CaHfN2 (R-3m), (11-20) surface, 11.4 Å film by r²SCAN+D3(BJ) => computed band gap E_g 0.98 eV
hexagonal TaMo2C (P63/mmc, no. 194), (11-20) slab, t_film = 7.5 Å by HSE03 => computed band gap E_g 0.00 eV
tetragonal Ni5SiAs (P4/mmm, no. 123) by r²SCAN => computed band gap E_g 0.00 eV
tetragonal Mg5Ag4Cu (P4/mmm, no. 123) by HSE => computed band gap E_g 0.00 eV
tetragonal SrY4Rh5 (P4/mmm, no. 123) by r²SCAN => computed band gap E_g 0.00 eV
Pd6SnTe2 (I4mm) by HSE => computed band gap E_g 0.00 eV
hexagonal Nb4AlGeC2 (P-6m2, no. 187), (11-20) slab, t_film = 4.7 Å by HSE => computed band gap E_g 0.00 eV
CuNiSbS3 (P212121), (001) surface, 12.1 Å film by GGA-PBEsol => computed band gap E_g 0.35 eV
Au3Ag6In2, slab model of the (001) surface, ~10 Å thick, indexed on the ordered crystal's axes by HSE => computed band gap E_g 0.00 eV
tetragonal Ta4PtNi (P4/mcc, no. 124) by WC => computed band gap E_g 0.00 eV
V2W5, slab model of the (001) surface, film thickness ~14 Å, {310}-oriented with respect to the parent cubic axes, Mo in place of the outermost W by HSE => computed band gap E_g 0.00 eV
orthorhombic BaCu2Se2 (Pnma, no. 62), (001) slab, t_film = 21.3 Å by HSE12s => computed band gap E_g 1.72 eV [expt.: bulk BaCu2Se2 (Pnma): band gap 1.63 eV (diffuse reflectance)]
Pb5SSe4 (I4/m), (001) surface, 12.1 Å film by r²SCAN => computed band gap E_g 1.48 eV
orthorhombic TiCoNi2Al2 (Cmmm, no. 65) by HSE => computed band gap E_g 0.00 eV
cubic SrNiSi (P213, no. 198), (110) slab, t_film = 8.8 Å by HSEsol => computed band gap E_g 0.00 eV
monoclinic HfSn2S4Se2 (C2/m, no. 12) by HSE06+D3(BJ) => computed band gap E_g 1.24 eV
tetragonal CdCN2 (I-42d, no. 122), (110) slab, t_film = 6.9 Å by r²SCAN+D3(BJ) => computed band gap E_g 2.90 eV
monoclinic RbGaP (C2/m, no. 12), (010) slab, t_film = 5.9 Å by HSE => computed band gap E_g 0.70 eV
LaRhPdP2, (100) film, about 8 Å thick (on the ordered crystal's own axes), with Y for the outermost La by WC => computed band gap E_g 0.00 eV
hexagonal close-packed Ba, (0001) slab, t_film = 3.6 Å by r²SCAN+D3(BJ) => computed band gap E_g 0.00 eV [expt.: bulk Ba (bcc, Im-3m): band gap 0 eV (a metal, no gap)]
trigonal SrAg2Te2 (P-3m1, no. 164), (11-20) slab, t_film = 13.9 Å by vdW-DF-C09 => computed band gap E_g 1.21 eV
Hf2CoAu (P21/m), (100) surface, 10.0 Å film by HSE => computed band gap E_g 0.00 eV
hexagonal La2PdNiSb2 (P-6m2, no. 187), (11-20) slab, t_film = 9.0 Å by HSE => computed band gap E_g 0.57 eV
monoclinic CrGaSe3 (P21/m, no. 11), 2D form, 1 ML by HISS => computed band gap E_g 1.75 eV